Relaxed structures from a DFT study of Fe on Zn's site in ZnS (F-43m)

They can include metastable forms and reference structures, such as a clean host or a free molecule. Learned potentials proposed many of the starting structures, and made any amorphous part.

A periodic cell (FeS27Zn26, atomic moments summing to 3.7 μB), relaxed in r2SCAN with forces of up to 0.11 eV/Å left:
54
Lattice="-8.0852 0 8.0852 0 8.0852 8.0852 -8.0852 8.0852 0" pbc="T T T"
Zn -5.386 5.387 0.003
Zn -2.696 0.007 2.7
Zn -5.383 2.692 2.693
Zn -8.091 5.392 2.698
S -4.041 4.038 4.044
S -6.74 6.735 4.039
S -9.428 9.434 4.04
Zn -5.39 0.009 5.386
Zn -8.089 2.704 5.393
Zn -2.701 2.692 5.391
Zn -10.776 5.392 5.39
Zn -5.383 5.406 5.387
Zn -8.086 8.09 5.387
S -6.731 4.048 6.728
S -9.428 6.732 6.739
S -4.037 6.742 6.742
S -12.133 9.425 6.745
S -6.74 9.431 6.737
S -9.434 12.12 6.731
Zn -10.779 2.708 8.087
Zn -5.391 2.708 8.083
Zn -8.085 5.389 8.085
Zn -2.699 5.389 8.082
Zn -10.776 8.09 8.086
Zn -5.394 8.09 8.085
Zn -8.085 10.789 8.085
Fe -8.083 16.152 8.086
S -9.437 4.048 9.445
S -12.133 6.742 9.431
S -6.74 6.732 9.434
S -14.826 9.448 9.422
S -9.429 9.432 9.435
S -4.034 9.425 9.427
S -12.126 12.124 9.432
S -6.736 12.121 9.442
S -9.443 14.805 9.437
Zn -8.082 2.705 10.778
Zn -10.788 5.405 10.783
Zn -5.393 5.391 10.779
Zn -13.482 8.097 10.778
Zn -8.084 8.091 10.782
Zn -10.78 10.785 10.78
S -9.427 6.733 12.132
S -12.126 9.43 12.13
S -6.74 9.435 12.131
S -14.823 12.124 12.13
S -9.43 12.121 12.129
S -12.128 14.816 12.129
Zn -8.08 5.392 13.474
Zn -10.772 8.095 13.478
Zn -13.477 10.785 13.474
S -9.428 9.446 14.836
S -12.126 12.124 14.822
S -14.81 14.805 14.821

A periodic cell (FeS27Zn26, charge +2), relaxed in r2SCAN:
54
Lattice="-8.0852 0 8.0852 0 8.0852 8.0852 -8.0852 8.0852 0" pbc="T T T"
Zn -5.372 5.359 0.049
Zn -2.726 2.712 0.06
Zn -2.738 0.058 2.713
Zn -5.391 2.704 2.692
Zn -0.071 2.711 2.708
Zn -8.041 5.361 2.713
Zn -2.709 5.39 2.693
Zn -5.378 8.03 2.709
S -4.049 4.038 4.036
S -6.753 6.732 4.042
S -9.439 9.415 4.048
Zn -5.374 0.059 5.348
Zn -0.062 5.358 5.348
Zn -8.027 2.709 5.362
Zn -2.709 2.704 5.379
Zn -10.777 5.392 5.393
Zn -5.391 5.39 5.377
Zn -2.729 8.026 5.358
Zn -8.092 8.081 5.405
Zn -5.407 10.765 5.397
S -6.753 4.047 6.735
S -9.444 6.729 6.725
S -4.061 6.738 6.74
S -12.124 9.411 6.734
S -6.751 9.425 6.73
S -9.432 12.112 6.737
Zn -5.378 2.713 8.012
Zn -2.739 5.357 8.021
Zn -8.098 5.415 8.074
Zn -10.765 8.079 8.079
Zn -5.432 8.084 8.075
Zn -8.092 10.757 8.081
Fe -8.09 16.125 8.081
S -14.945 9.32 9.307
S -9.363 14.907 9.334
S -9.434 4.046 9.421
S -12.13 6.735 9.419
S -6.749 6.728 9.424
S -9.44 9.424 9.422
S -4.068 9.414 9.418
S -12.144 12.109 9.433
S -6.752 12.11 9.422
Zn -8.096 8.084 10.743
Zn -5.414 5.401 10.76
Zn -10.773 10.766 10.766
S -9.433 6.736 12.111
S -12.136 9.433 12.119
S -6.752 9.417 12.102
S -14.825 12.108 12.114
S -9.438 12.111 12.129
S -12.135 14.811 12.122
S -12.13 12.111 14.817
S -9.326 9.31 14.938
S -14.917 14.906 14.899

A periodic cell (FeS27Zn26, charge +2, atomic moments summing to 2.1 μB), relaxed in r2SCAN with forces of up to 0.13 eV/Å left:
54
Lattice="-8.0852 0 8.0852 0 8.0852 8.0852 -8.0852 8.0852 0" pbc="T T T"
Zn -2.717 2.7 0.022
Zn -2.733 0.064 2.733
Zn -5.395 2.718 2.691
Zn -0.025 2.695 2.713
Zn -8.055 5.401 2.724
Zn -2.692 5.378 2.695
Zn -5.353 8.054 2.734
S -4.04 4.032 4.044
S -6.732 6.737 4.065
S -9.428 9.427 4.061
Zn -5.353 0.064 5.351
Zn -8.063 2.699 5.369
Zn -2.69 2.718 5.395
Zn -10.769 5.4 5.401
Zn -5.391 5.377 5.392
Zn -8.083 8.089 5.415
Zn -2.732 8.063 5.352
Zn -5.399 10.782 5.4
S -6.744 4.016 6.745
S -9.426 6.726 6.745
S -4.06 6.74 6.732
S -12.109 9.426 6.742
S -6.741 9.436 6.744
S -9.426 12.144 6.743
Zn -5.372 2.696 8.059
Zn -13.446 5.401 8.117
Zn -8.085 5.39 8.086
Zn -2.72 5.404 8.054
Zn -10.758 8.088 8.087
Zn -5.411 8.09 8.084
Zn -8.084 10.79 8.086
Fe -8.088 16.151 8.081
S -9.425 4.015 9.428
S -12.105 6.737 9.441
S -6.742 6.727 9.427
S -14.847 9.351 9.405
S -9.428 9.435 9.428
S -4.058 9.427 9.431
S -12.128 12.125 9.434
S -6.741 12.143 9.43
S -9.404 14.875 9.414
Zn -5.402 5.4 10.768
Zn -8.087 8.089 10.756
Zn -10.771 10.783 10.77
S -9.436 6.74 12.112
S -12.129 9.449 12.126
S -6.741 9.427 12.112
S -14.821 12.124 12.129
S -9.435 12.125 12.127
S -12.128 14.81 12.128
Zn -8.114 5.404 13.449
S -9.411 9.369 14.847
S -12.129 12.126 14.819
S -14.838 14.874 14.853

A periodic cell (FeS27Zn26, charge +2, atomic moments summing to 3.7 μB), relaxed in r2SCAN with forces of up to 0.13 eV/Å left:
54
Lattice="-8.0852 0 8.0852 0 8.0852 8.0852 -8.0852 8.0852 0" pbc="T T T"
Zn -2.711 2.722 0.035
Zn -5.369 5.379 0.028
Zn -2.718 0.047 2.718
Zn -5.388 2.703 2.698
Zn -0.033 2.723 2.712
Zn -8.058 5.379 2.716
Zn -2.698 5.394 2.698
Zn -5.374 8.074 2.711
S -4.041 4.034 4.043
S -6.736 6.735 4.046
S -9.426 9.425 4.05
Zn -5.368 0.047 5.367
Zn -8.051 2.723 5.374
Zn -2.697 2.702 5.388
Zn -10.776 5.402 5.395
Zn -5.387 5.394 5.386
Zn -0.028 5.38 5.369
Zn -8.082 8.09 5.399
Zn -2.71 8.073 5.375
Zn -5.394 10.782 5.394
S -6.74 4.047 6.742
S -9.432 6.733 6.737
S -4.046 6.734 6.736
S -12.119 9.425 6.744
S -6.737 9.426 6.739
S -9.431 12.118 6.739
Zn -5.373 2.723 8.05
Zn -8.086 5.411 8.085
Zn -2.716 5.38 8.056
Zn -10.771 8.09 8.088
Zn -5.399 8.09 8.083
Zn -8.085 10.781 8.085
Fe -8.083 16.153 8.087
S -9.428 4.046 9.431
S -12.124 6.735 9.436
S -6.736 6.732 9.434
S -14.847 9.411 9.407
S -9.431 9.426 9.433
S -4.05 9.425 9.428
S -12.129 12.12 9.435
S -6.738 12.118 9.433
S -9.422 14.834 9.423
Zn -5.395 5.402 10.776
Zn -8.088 8.09 10.77
Zn -10.776 10.783 10.775
S -9.433 6.735 12.126
S -12.125 9.433 12.129
S -6.743 9.425 12.121
S -14.819 12.12 12.127
S -9.435 12.118 12.131
S -12.127 14.818 12.129
S -12.124 12.118 14.821
S -14.831 14.834 14.834
S -9.404 9.408 14.853

A periodic cell (FeS27Zn26, charge -2, atomic moments summing to 2.1 μB), relaxed in r2SCAN with forces of up to 0.11 eV/Å left:
54
Lattice="-8.0852 0 8.0852 0 8.0852 8.0852 -8.0852 8.0852 0" pbc="T T T"
Zn -2.698 5.396 2.697
S -4.045 4.036 4.05
S -6.737 6.732 4.03
S -9.424 9.428 4.04
Zn -5.393 5.404 5.391
Zn -8.083 8.082 5.384
Zn -10.776 10.778 5.391
S -6.73 4.032 6.731
S -9.435 6.727 6.741
S -4.027 6.729 6.738
S -12.134 9.432 6.74
S -6.736 9.429 6.739
S -9.434 12.129 6.737
Fe -8.088 0.021 8.083
Zn -8.08 5.381 8.084
Zn -10.791 8.087 8.086
Zn -5.382 8.083 8.082
Zn -13.496 10.766 8.114
Zn -8.084 10.795 8.085
Zn -10.757 13.497 8.114
S -9.435 4.041 9.437
S -12.136 6.727 9.432
S -6.735 6.729 9.441
S -14.829 9.419 9.43
S -9.43 9.428 9.432
S -4.038 9.426 9.431
S -12.127 12.124 9.428
S -6.734 12.131 9.436
S -9.415 14.839 9.416
Zn -13.485 8.116 10.766
Zn -8.087 8.088 10.793
Zn -16.144 10.769 10.76
Zn -10.782 10.789 10.784
Zn -5.39 10.781 10.777
Zn -13.467 13.474 10.788
Zn -8.114 13.497 10.759
Zn -10.755 16.152 10.758
S -9.431 6.724 12.138
S -12.127 9.442 12.13
S -6.734 9.431 12.133
S -14.829 12.126 12.127
S -9.43 12.128 12.129
S -12.127 14.837 12.126
Zn -10.764 8.116 13.486
Zn -13.472 10.793 13.474
Zn -8.114 10.768 13.489
Zn -16.142 13.497 13.498
Zn -10.789 13.477 13.468
Zn -13.498 16.15 13.499
S -9.429 9.424 14.829
S -12.125 12.127 14.829
S -14.841 14.839 14.841
Zn -10.763 10.769 16.146
Zn -13.497 13.497 16.141

A periodic cell (FeS27Zn26, charge -1, atomic moments summing to 2.8 μB), relaxed in r2SCAN with forces of up to 0.11 eV/Å left:
54
Lattice="-8.0852 0 8.0852 0 8.0852 8.0852 -8.0852 8.0852 0" pbc="T T T"
Fe -8.088 8.082 0.004
Zn -5.397 2.701 2.702
S -4.034 4.042 4.042
S -6.734 6.738 4.044
S -9.438 9.43 4.039
Zn -5.396 5.391 5.389
Zn -8.087 8.094 5.381
Zn -10.778 10.782 5.393
S -6.737 4.037 6.743
S -9.43 6.737 6.739
S -4.044 6.728 6.731
S -12.128 9.43 6.736
S -6.734 9.427 6.742
S -9.436 12.13 6.737
Zn -8.087 5.388 8.088
Zn -10.79 8.09 8.084
Zn -5.375 8.09 8.086
Zn -13.491 10.765 8.114
Zn -8.086 10.796 8.082
Zn -10.763 13.502 8.112
S -9.435 4.033 9.432
S -12.128 6.733 9.434
S -6.736 6.739 9.431
S -14.832 9.424 9.424
S -9.43 9.428 9.431
S -4.046 9.439 9.442
S -12.126 12.127 9.435
S -6.731 12.125 9.43
S -9.418 14.824 9.428
Zn -10.772 5.399 10.776
Zn -5.387 5.394 10.782
Zn -13.495 8.117 10.759
Zn -8.086 8.088 10.79
Zn -16.145 10.765 10.762
Zn -10.784 10.788 10.783
Zn -8.104 13.495 10.763
Zn -10.761 16.148 10.754
S -9.434 6.736 12.137
S -12.128 9.432 12.129
S -6.735 9.424 12.134
S -14.82 12.125 12.127
S -9.438 12.13 12.127
S -12.123 14.822 12.125
Zn -10.762 8.118 13.498
Zn -13.472 10.789 13.474
Zn -8.108 10.772 13.487
Zn -16.143 13.498 13.495
Zn -10.787 13.478 13.475
Zn -13.492 16.142 13.496
S -9.412 9.426 14.825
S -12.126 12.123 14.828
S -14.837 14.834 14.834
Zn -10.76 10.758 16.141
Zn -13.496 13.503 16.14

A periodic cell (FeS27Zn26, charge +1, atomic moments summing to 4.5 μB), relaxed in r2SCAN with forces of up to 0.11 eV/Å left:
54
Lattice="-8.0852 0 8.0852 0 8.0852 8.0852 -8.0852 8.0852 0" pbc="T T T"
Zn -2.711 2.72 0.035
Zn -5.366 5.375 0.027
Zn -2.715 0.041 2.715
Zn -5.392 2.704 2.694
Zn -0.034 2.721 2.712
Zn -8.059 5.374 2.719
Zn -2.701 5.392 2.702
Zn -5.37 8.065 2.715
S -4.041 4.031 4.043
S -9.428 9.427 4.05
S -6.74 6.74 4.05
Zn -5.371 0.042 5.37
Zn -8.051 2.721 5.374
Zn -2.693 2.704 5.39
Zn -10.776 5.402 5.396
Zn -5.384 5.391 5.383
Zn -0.028 5.374 5.365
Zn -8.086 8.09 5.403
Zn -2.715 8.064 5.371
Zn -5.396 10.779 5.396
S -6.739 4.052 6.74
S -9.433 6.734 6.737
S -4.05 6.739 6.741
S -12.118 9.428 6.741
S -6.735 9.428 6.738
S -9.425 12.122 6.745
Zn -5.373 2.72 8.05
Zn -8.086 5.409 8.085
Zn -2.719 5.375 8.056
Zn -10.768 8.089 8.084
Zn -5.402 8.09 8.087
Zn -8.085 10.769 8.086
Fe -8.083 16.157 8.087
S -9.43 4.051 9.432
S -12.119 6.739 9.432
S -6.736 6.733 9.434
S -14.844 9.412 9.411
S -9.434 9.428 9.434
S -4.049 9.429 9.431
S -12.132 12.121 9.438
S -6.743 12.123 9.427
S -9.422 14.832 9.422
Zn -5.394 5.403 10.775
Zn -8.084 8.09 10.766
Zn -10.775 10.78 10.774
S -9.428 6.741 12.121
S -12.125 9.44 12.129
S -6.741 9.428 12.122
S -14.815 12.122 12.123
S -9.438 12.121 12.135
S -12.127 14.822 12.13
S -9.407 9.408 14.849
S -12.121 12.12 14.818
S -14.832 14.832 14.834

A periodic cell (FeS64Zn63, atomic moments summing to 3.7 μB), relaxed in r2SCAN:
128
Lattice="-10.7802 0 10.7802 0 10.7802 10.7802 -10.7802 10.7802 0" pbc="T T T"
Zn -5.39 5.392 0.001
Zn -2.701 0.001 2.701
Zn -5.391 2.699 2.693
Zn -8.088 5.397 2.692
Zn -2.692 5.386 2.693
Zn -10.783 8.095 2.693
Zn -10.776 13.47 2.692
S -4.044 4.042 4.043
S -6.738 6.739 4.042
S -9.429 9.431 4.045
S -12.129 12.13 4.045
Zn -5.39 0.002 5.39
Zn -8.085 2.7 5.387
Zn -2.695 2.7 5.392
Zn -10.781 5.392 5.39
Zn -5.391 5.394 5.39
Zn -13.476 8.087 5.39
Zn -8.086 8.084 5.393
Zn -2.695 8.083 5.386
Zn -10.78 10.782 5.388
Zn -8.084 13.476 5.391
S -6.736 4.043 6.737
S -9.435 6.735 6.741
S -4.043 6.739 6.739
S -12.128 9.434 6.737
S -6.736 9.432 6.737
S -14.824 12.129 6.737
S -9.432 12.126 6.737
S -12.127 14.825 6.74
Zn -8.08 0.001 8.078
Zn -5.389 2.699 8.086
Zn -13.473 5.391 8.087
Zn -8.088 5.386 8.087
Zn -2.692 5.397 8.088
Zn -16.168 8.086 8.083
Zn -10.782 8.089 8.085
Zn -5.393 8.085 8.086
Zn -13.477 10.783 8.084
Zn -8.085 10.781 8.084
Zn -10.78 13.476 8.085
Zn -5.392 13.477 8.083
Zn -8.087 16.173 8.087
S -9.438 4.037 9.435
S -12.127 6.74 9.434
S -6.741 6.735 9.433
S -14.824 9.434 9.431
S -9.432 9.433 9.433
S -4.045 9.433 9.43
S -17.517 12.128 9.43
S -12.128 12.127 9.433
S -6.737 12.127 9.432
S -14.82 14.825 9.432
S -9.433 14.821 9.434
S -12.122 17.524 9.435
Zn -8.082 2.698 10.782
Zn -10.781 5.393 10.78
Zn -5.39 5.392 10.779
Zn -18.862 8.086 10.779
Zn -13.477 8.088 10.78
Zn -8.084 8.088 10.78
Zn -2.7 8.086 10.78
Zn -16.171 10.783 10.78
Zn -10.78 10.782 10.78
Zn -5.39 10.782 10.781
Zn -13.476 13.476 10.78
Zn -8.085 13.476 10.78
Zn -10.78 16.172 10.78
Fe -10.78 21.556 10.781
S -12.122 4.037 12.125
S -14.819 6.735 12.128
S -9.433 6.739 12.127
S -17.516 9.433 12.131
S -12.128 9.433 12.128
S -6.737 9.433 12.129
S -20.201 12.113 12.124
S -14.823 12.127 12.129
S -9.432 12.127 12.128
S -4.043 12.128 12.13
S -17.515 14.824 12.13
S -12.127 14.821 12.127
S -6.74 14.825 12.128
S -14.825 17.517 12.129
S -9.438 17.524 12.126
S -12.142 20.225 12.124
Zn -8.087 5.391 13.473
Zn -16.168 8.085 13.473
Zn -10.779 8.089 13.475
Zn -5.393 8.085 13.477
Zn -18.859 10.785 13.481
Zn -13.476 10.781 13.476
Zn -8.084 10.783 13.476
Zn -16.169 13.478 13.477
Zn -10.781 13.476 13.475
Zn -13.474 16.172 13.473
S -12.126 6.735 14.819
S -14.824 9.432 14.823
S -9.432 9.434 14.824
S -17.514 12.129 14.826
S -12.128 12.126 14.823
S -6.736 12.129 14.823
S -20.212 14.82 14.822
S -14.82 14.825 14.822
S -9.434 14.825 14.82
S -17.52 17.514 14.823
S -12.127 17.52 14.821
S -14.826 20.211 14.825
Zn -10.78 5.392 16.17
Zn -8.085 8.087 16.17
Zn -16.171 10.782 16.17
Zn -10.781 10.782 16.172
Zn -13.477 13.476 16.17
Zn -16.171 16.172 16.17
S -12.132 9.431 17.515
S -14.827 12.129 17.515
S -9.431 12.13 17.516
S -17.52 14.825 17.519
S -12.128 14.82 17.518
S -20.214 17.521 17.52
S -14.82 17.514 17.518
S -17.514 20.211 17.515
Zn -10.778 8.094 18.867
Zn -13.482 10.784 18.859
Zn -10.785 13.47 18.868
S -12.14 12.112 20.216
S -14.826 14.824 20.211
S -17.515 17.517 20.211
S -20.2 20.225 20.215
Zn -13.478 13.478 21.557

A periodic cell (FeS64Zn63, charge -1, atomic moments summing to 2.8 μB), relaxed in r2SCAN:
128
Lattice="-10.7802 0 10.7802 0 10.7802 10.7802 -10.7802 10.7802 0" pbc="T T T"
Fe 0 0.001 0
S -4.041 4.04 4.042
S -6.737 6.736 4.043
S -9.431 9.431 4.038
S -12.13 12.126 4.038
Zn -5.389 5.391 5.389
Zn -8.092 8.094 5.382
Zn -10.78 10.781 5.372
Zn -13.467 13.468 5.382
S -6.736 4.041 6.737
S -9.431 6.735 6.736
S -4.041 6.737 6.738
S -12.126 9.432 6.737
S -6.735 9.431 6.736
S -14.824 12.126 6.737
S -9.433 12.124 6.737
S -12.128 14.823 6.736
Zn -8.091 5.384 8.091
Zn -10.781 8.083 8.082
Zn -5.381 8.095 8.094
Zn -13.477 10.779 8.083
Zn -8.082 10.782 8.083
Zn -16.178 13.468 8.092
Zn -10.778 13.478 8.082
Zn -13.467 16.179 8.093
S -9.429 4.038 9.432
S -12.126 6.735 9.434
S -6.735 6.735 9.433
S -14.822 9.431 9.434
S -9.432 9.431 9.433
S -4.037 9.43 9.433
S -17.521 12.127 9.431
S -12.127 12.126 9.433
S -6.736 12.124 9.435
S -14.824 14.822 9.433
S -9.433 14.822 9.434
S -12.129 17.521 9.433
Zn -10.78 5.373 10.78
Zn -13.477 8.083 10.779
Zn -8.082 8.084 10.781
Zn -16.187 10.781 10.779
Zn -10.78 10.781 10.78
Zn -5.373 10.781 10.781
Zn -18.89 13.45 10.807
Zn -13.477 13.478 10.781
Zn -8.082 13.478 10.778
Zn -16.17 16.171 10.787
Zn -10.78 16.189 10.78
Zn -13.449 18.892 10.809
S -12.13 4.035 12.128
S -14.824 6.735 12.129
S -9.433 6.735 12.127
S -17.522 9.43 12.128
S -12.127 9.43 12.128
S -6.736 9.432 12.127
S -20.226 12.115 12.115
S -14.823 12.124 12.127
S -9.432 12.126 12.128
S -4.037 12.127 12.129
S -17.515 14.824 12.127
S -12.126 14.821 12.127
S -6.735 14.822 12.127
S -14.824 17.514 12.128
S -9.43 17.52 12.127
S -12.11 20.223 12.115
Zn -18.891 10.807 13.449
Zn -13.448 21.532 13.448
Zn -13.468 5.383 13.468
Zn -16.179 8.094 13.467
Zn -10.778 8.083 13.478
Zn -13.477 10.782 13.477
Zn -8.082 10.779 13.477
Zn -21.534 13.45 13.45
Zn -16.176 13.476 13.476
Zn -10.781 13.478 13.478
Zn -5.38 13.467 13.465
Zn -18.864 16.165 13.476
Zn -13.476 16.176 13.476
Zn -8.092 16.179 13.467
Zn -16.165 18.865 13.476
Zn -10.805 18.89 13.451
S -12.128 6.734 14.825
S -14.824 9.43 14.824
S -9.433 9.432 14.824
S -17.516 12.125 14.824
S -12.126 12.124 14.823
S -6.735 12.126 14.823
S -20.213 14.823 14.825
S -14.822 14.82 14.822
S -9.432 14.823 14.824
S -17.517 17.516 14.823
S -12.128 17.514 14.825
S -14.824 20.212 14.825
Zn -13.468 8.094 16.178
Zn -16.17 10.789 16.17
Zn -10.779 10.781 16.188
Zn -18.864 13.477 16.164
Zn -13.476 13.476 16.176
Zn -8.091 13.47 16.176
Zn -21.553 16.171 16.17
Zn -16.17 16.17 16.17
Zn -10.787 16.171 16.17
Zn -18.864 18.865 16.176
Zn -13.477 18.865 16.165
Zn -16.169 21.553 16.169
S -12.129 9.431 17.524
S -14.824 12.125 17.517
S -9.428 12.127 17.521
S -17.517 14.82 17.519
S -12.127 14.824 17.516
S -20.212 17.513 17.515
S -14.823 17.516 17.519
S -17.514 20.213 17.515
Zn -13.45 10.809 18.892
Zn -16.164 13.476 18.865
Zn -10.803 13.453 18.887
Zn -18.864 16.176 18.865
Zn -13.477 16.165 18.865
Zn -21.534 18.89 18.89
Zn -16.176 18.865 18.865
Zn -18.89 21.533 18.891
S -12.11 12.116 20.222
S -14.823 14.822 20.215
S -17.516 17.514 20.215
S -20.228 20.226 20.225
Zn -13.449 13.448 21.532
Zn -18.892 18.893 21.532
Zn -16.169 16.171 21.552

A periodic cell (FeS64Zn63, charge +1, atomic moments summing to 4.5 μB), relaxed in r2SCAN:
128
Lattice="-10.7802 0 10.7802 0 10.7802 10.7802 -10.7802 10.7802 0" pbc="T T T"
Zn -2.713 2.723 0.028
Zn -5.393 5.392 0.009
Zn -8.066 8.075 0.025
Fe -10.78 10.779 0.001
Zn -2.717 0.036 2.716
Zn -5.396 2.702 2.699
Zn -0.029 2.724 2.712
Zn -8.083 5.391 2.697
Zn -2.701 5.4 2.701
Zn -10.756 8.074 2.715
Zn -5.388 8.084 2.699
Zn -8.069 10.767 2.711
S -4.041 4.041 4.041
S -6.738 6.737 4.042
S -9.435 9.442 4.043
S -12.12 12.126 4.043
Zn -5.39 0.01 5.39
Zn -8.082 2.702 5.384
Zn -2.699 2.702 5.396
Zn -10.772 5.392 5.388
Zn -5.39 5.391 5.39
Zn -0.009 5.392 5.392
Zn -13.474 8.089 5.395
Zn -8.081 8.084 5.393
Zn -2.7 8.084 5.387
Zn -10.779 10.783 5.408
Zn -5.391 10.773 5.39
Zn -8.087 13.476 5.396
S -6.739 4.041 6.739
S -9.433 6.74 6.738
S -4.041 6.737 6.738
S -12.129 9.432 6.738
S -6.74 9.431 6.74
S -14.821 12.128 6.739
S -9.431 12.13 6.74
S -12.129 14.821 6.741
Zn -8.065 0.037 8.062
Zn -10.753 2.724 8.067
Zn -5.385 2.702 8.081
Zn -13.475 5.398 8.086
Zn -8.079 5.4 8.079
Zn -2.697 5.391 8.083
Zn -16.166 8.089 8.087
Zn -10.778 8.091 8.087
Zn -5.394 8.084 8.08
Zn -0.027 8.074 8.063
Zn -13.473 10.783 8.088
Zn -8.088 10.78 8.088
Zn -2.712 10.767 8.068
Zn -10.782 13.475 8.088
Zn -5.396 13.476 8.086
Zn -8.088 16.168 8.087
S -9.438 4.051 9.437
S -12.131 6.741 9.43
S -6.737 6.74 9.433
S -14.822 9.432 9.432
S -9.433 9.432 9.433
S -4.044 9.443 9.434
S -17.516 12.126 9.44
S -12.128 12.127 9.433
S -6.74 12.13 9.43
S -14.819 14.821 9.431
S -9.431 14.822 9.432
S -12.122 17.522 9.438
Zn -8.068 2.724 10.751
Zn -10.781 5.418 10.78
Zn -5.388 5.392 10.771
Zn -13.474 8.091 10.782
Zn -8.087 8.09 10.778
Zn -2.717 8.074 10.752
Zn -16.153 10.783 10.782
Zn -10.78 10.782 10.78
Zn -5.409 10.784 10.779
Zn -13.472 13.475 10.778
Zn -8.089 13.475 10.782
Zn -10.78 16.157 10.78
S -12.123 4.051 12.123
S -14.823 6.74 12.128
S -9.43 6.741 12.131
S -17.518 9.442 12.126
S -12.127 9.432 12.128
S -6.738 9.432 12.129
S -20.243 12.107 12.097
S -14.82 12.13 12.13
S -9.433 12.127 12.128
S -4.044 12.127 12.12
S -17.521 14.819 12.128
S -12.129 14.822 12.129
S -6.741 14.822 12.129
S -14.817 17.524 12.127
S -9.438 17.522 12.122
S -12.105 20.243 12.103
Zn -8.086 5.398 13.474
Zn -10.782 8.09 13.473
Zn -5.395 8.089 13.473
Zn -13.473 10.78 13.472
Zn -8.088 10.784 13.473
Zn -16.165 13.476 13.474
Zn -10.778 13.475 13.472
Zn -13.473 16.168 13.473
S -12.128 6.74 14.823
S -14.821 9.431 14.821
S -9.431 9.432 14.822
S -17.522 12.129 14.819
S -12.13 12.13 14.82
S -6.739 12.128 14.822
S -20.212 14.82 14.819
S -14.822 14.824 14.822
S -9.431 14.822 14.819
S -17.517 17.518 14.823
S -12.127 17.524 14.817
S -14.818 20.214 14.818
Zn -8.087 8.089 16.165
Zn -10.782 10.784 16.151
Zn -13.474 13.476 16.164
Zn -16.171 16.172 16.17
S -12.126 9.443 17.517
S -14.819 12.129 17.521
S -9.441 12.127 17.516
S -17.518 14.824 17.518
S -12.128 14.82 17.521
S -20.213 17.524 17.523
S -14.823 17.518 17.517
S -17.523 20.214 17.523
S -12.097 12.105 20.244
S -14.819 14.819 20.213
S -17.523 17.524 20.214
S -20.237 20.243 20.236

A periodic cell (FeS27Zn26, charge +1, net moment 5 μB), relaxed in HSE06 with forces of up to 0.11 eV/Å left:
54
Lattice="-8.0852 0 8.0852 0 8.0852 8.0852 -8.0852 8.0852 0" pbc="T T T"
Zn -2.714 2.72 0.026
Zn -5.371 5.374 0.028
Zn -2.719 0.039 2.72
Zn -5.385 2.702 2.7
Zn -0.024 2.72 2.713
Zn -8.058 5.375 2.714
Zn -5.373 8.069 2.711
S -4.041 4.048 4.045
S -6.736 6.738 4.041
S -9.424 9.43 4.047
Zn -5.365 0.038 5.364
Zn -8.062 2.719 5.37
Zn -2.7 2.701 5.386
Zn -10.772 5.4 5.398
Zn -5.39 5.394 5.39
Zn -0.026 5.375 5.371
Zn -8.081 8.087 5.4
Zn -2.71 8.07 5.374
Zn -5.397 10.776 5.398
S -6.742 4.04 6.741
S -9.431 6.74 6.741
S -4.039 6.738 6.737
S -12.125 9.429 6.745
S -6.741 9.432 6.741
S -9.432 12.121 6.736
Zn -5.37 2.722 8.06
Zn -8.084 5.407 8.085
Zn -2.714 5.374 8.055
Zn -10.771 8.089 8.089
Zn -5.4 8.088 8.08
Zn -8.085 10.779 8.085
Fe -8.083 16.148 8.089
S -9.428 4.041 9.429
S -12.129 6.738 9.433
S -6.738 6.741 9.433
S -14.855 9.401 9.397
S -9.428 9.432 9.43
S -4.046 9.428 9.427
S -12.122 12.127 9.439
S -6.737 12.121 9.435
S -9.418 14.845 9.417
Zn -10.782 5.394 10.78
Zn -5.4 5.4 10.772
Zn -8.09 8.088 10.772
Zn -10.773 10.775 10.774
S -9.433 6.736 12.131
S -12.128 9.434 12.129
S -6.743 9.43 12.125
S -14.818 12.125 12.133
S -9.437 12.127 12.124
S -12.127 14.811 12.127
S -12.13 12.127 14.82
S -14.836 14.846 14.841
S -9.395 9.398 14.863

A periodic cell (FeS27Zn26, net moment 4 μB), relaxed in HSE06:
54
Lattice="-8.0852 0 8.0852 0 8.0852 8.0852 -8.0852 8.0852 0" pbc="T T T"
Zn -5.382 5.386 0.003
Zn -2.697 0.003 2.697
Zn -5.388 2.697 2.697
Zn -8.084 5.387 2.702
S -4.042 4.042 4.043
S -6.737 6.739 4.04
S -9.433 9.43 4.041
Zn -5.388 0.004 5.388
Zn -8.083 2.705 5.389
Zn -2.697 2.697 5.388
Zn -10.779 5.394 5.391
Zn -5.388 5.401 5.387
Zn -8.086 8.09 5.389
S -6.734 4.048 6.735
S -9.432 6.736 6.738
S -4.039 6.739 6.738
S -12.129 9.429 6.738
S -6.737 9.43 6.738
S -9.433 12.122 6.737
Zn -10.782 2.705 8.088
Zn -5.388 2.706 8.082
Zn -8.085 5.396 8.085
Zn -2.702 5.387 8.082
Zn -10.78 8.09 8.085
Zn -5.39 8.09 8.085
Zn -8.085 10.784 8.085
Fe -8.083 16.156 8.087
S -9.434 4.048 9.436
S -12.129 6.739 9.434
S -6.736 6.736 9.434
S -9.431 9.43 9.434
S -4.04 9.429 9.434
S -14.82 9.45 9.434
S -12.128 12.124 9.435
S -6.735 12.121 9.435
S -9.442 14.799 9.442
Zn -8.087 2.706 10.782
Zn -10.783 5.401 10.783
Zn -5.391 5.394 10.779
Zn -13.477 8.096 10.779
Zn -8.084 8.09 10.781
Zn -10.78 10.784 10.78
S -9.431 6.739 12.131
S -12.127 9.432 12.129
S -6.736 9.43 12.131
S -14.82 12.124 12.128
S -9.434 12.124 12.13
S -12.127 14.819 12.129
Zn -8.086 5.388 13.469
Zn -10.778 8.096 13.477
Zn -13.475 10.784 13.476
S -9.433 9.448 14.824
S -12.125 12.124 14.822
S -14.811 14.799 14.816
